## Cr2W3 in P4/mmm
PET-OMat-S (machine-learned potential) results
bulk modulus: 272 GPa

## antimony tritelluride in C2/m
BEEF-vdW results
shear modulus (Hill average): 14.27 GPa
Young's modulus (Hill average): 34.95 GPa
Poisson's ratio (Hill average): 0.225
lab value: Sb2Te3 (R-3m): shear modulus 18 GPa (polycrystal, 300 K, resonant ultrasound), Young's modulus 45 GPa (polycrystal, 300 K, resonant ultrasound)

## Ge5S6 in C2/m
PBEsol results
mean distance from S to its 5 nearest neighbours: 2.588 Å

## Cu3PdLa2Ge4 in P-4m2, neutral Pd on the Cu site (Pd_Cu) (5-fold site), 30-atom cell, chemical potentials of the pure elements
r2SCAN+SOC results
remark: doubtful: it includes the strain energy of another functional's geometry
defect formation energy: -0.81 eV

## AgPdBaSb2 in Cmme
r2SCAN results
lattice constant a: 6.792 Å
lattice constant b: 6.819 Å
lattice constant c: 11.11 Å

## SnGeBi4Te8 in Cm, sheet, 2 layers
MACE-MPA-0+D3(BJ) (machine-learned potential) results
cleavage energy: 0.47 J/m²

## HBiSe2O6 in Cmc2_1, 2D sheet, 1-layer slab
r2SCAN+D3(BJ) results
cleavage energy: 0.15 J/m²

## double perovskite IrZnLa2O6, (0 1 0) slab, slab thickness = 8.6 Å
r2SCAN results
largest spin moment on one atom: 0.519 μB

## PrTeCl in P4/nmm, (100) surface, 4.4 Å film
r2SCAN results
ionization potential: 6.01 eV

## TiNi4Al5 in P4/mmm, Ag substituting for Ni (site 2 of 2), 1 in 16
rMS-RPBEl results
density of states within about 0.4 eV of the Fermi level: 0.478 states/eV per atom

## Ga2Ca3Ge4 in C2/m
PBEsol results
energy of formation: -0.53 eV per atom

## tetragonal barium tungsten oxide, Bi-for-W substitution (Bi_W), 1/4 substitution
HISS results
remark: doubtful: the cell isn't fully relaxed
theoretical widest gap near the Fermi level: 2.826 eV
theoretical gap between filled and empty levels: 1.111 eV
net spin moment of the cell: 1 μB
largest spin moment on one atom: 0.506 μB

## BiScK2Te4 in P2/m, Sn-for-Bi substitution (Sn_Bi), 1/4 substitution
DD-RSH-CAM results
remark: doubtful
net spin moment of the cell: 1 μB

## La2Pd4AgSi3 in P-4m2
r2SCAN results
density of states within about 0.4 eV of the Fermi level: 0.532 states/eV per atom

## Ba2CuGe2O7 in P-421m
HSE06 results
remark: doubtful
theoretical widest gap near the Fermi level: 3.644 eV

## GaIn2P3 in R3
r2SCAN results
lattice constant a: 7.027 Å
lattice constant c: 20.06 Å

## Ca2SrTe3 in Immm, (0 1 0) slab, slab thickness = 16.1 Å
r2SCAN+D3(BJ)-ATM results
theoretical smallest direct gap: 2.111 eV

## PdRh in P-3m1, (10-10) slab, slab thickness = 9.4 Å
r2SCAN+SOC results
work function: 5.07 eV

## RbCl3 in R-3m, F-for-Cl substitution (F_Cl) (2-fold site), x_F = 4.17%
r2SCAN results
remark: doubtful: the cells may differ in a second way, such as a distortion that only some of them made, so their differences needn't come from the stated change
lattice constant a: 5.325 Å
lattice constant c: 20.58 Å
change in volume per atom: -4.231 %

## SrClBr in Pm, neutral Cl monovacancy (V_Cl) (4-fold site), 24-atom supercell
WC results
remark: doubtful: a missing or small moment may come from starting with too little spin, or none
net spin moment of the cell: 0.000 μB
largest spin moment on one atom: 0.000 μB

## YZr5N6 in C2/m, (010) surface, 4.9 Å film
HSE06 results
density of states within about 0.2 eV of the Fermi level: 0.467 states/eV per atom

## SrAg2Al2 in I4/mmm, (100) surface, 4.3 Å film
rev-vdW-DF2 results
work function: 3.57 eV

## Mo3WRu10Cu2 in Imm2
PET-OMAD-S (machine-learned potential) results
transverse speed of sound in a polycrystal: 3.207 km/s
elastic Debye temperature: 447.5 K

## chromium antimony triselenide in Pnma, Zn-for-Cr substitution (Zn_Cr), 1/8 substitution
PBEsol results
net spin moment of the cell: 20 μB
largest spin moment on one atom: 2.819 μB